DFT results

NaMn2GaO4 (Pc, #7) | DFT (r2SCAN) | formation energy per atom: -1.96 eV per atom
BaMgGeO4 (P63) | DFT (r2SCAN) | formation energy per atom: -2.60 eV per atom
Ba3Al2F12 (P-4m2) | DFT (r2SCAN) | formation energy per atom: -4.04 eV per atom
RbFe2F6 (P4_2/mmc, #131) | r2SCAN+U | formation energy per atom: -2.71 eV per atom
full-Heusler Co2MnAl | DFT (r2SCAN) | formation energy per atom: -0.36 eV per atom [experiment: Co2MnAl (alloy, Pm-3m): formation enthalpy = -110.4 kJ/mol (298 K, high-temperature direct synthesis calorimetry)]
HfOsP (P-62m, #189) | DFT (r2SCAN) | formation energy per atom: -0.95 eV per atom
hexagonal MnNiGa (P63/mmc) | DFT (r2SCAN) | formation energy per atom: -0.37 eV per atom
Nd2CrO4 (I4/mmm, #139) | DFT (r2SCAN) | formation energy per atom: -3.16 eV per atom
MnNiZn (P4/mmm, #123) | DFT (r2SCAN) | formation energy per atom: -0.20 eV per atom
Ba2SrAlO4F (P4/nmm, #129) | DFT (r2SCAN) | formation energy per atom: -3.17 eV per atom
B2 VMn | DFT (r2SCAN) | formation energy per atom: -0.22 eV per atom
lanthanum monobromide (R-3m, #166) | DFT (r2SCAN) | formation energy per atom: -1.51 eV per atom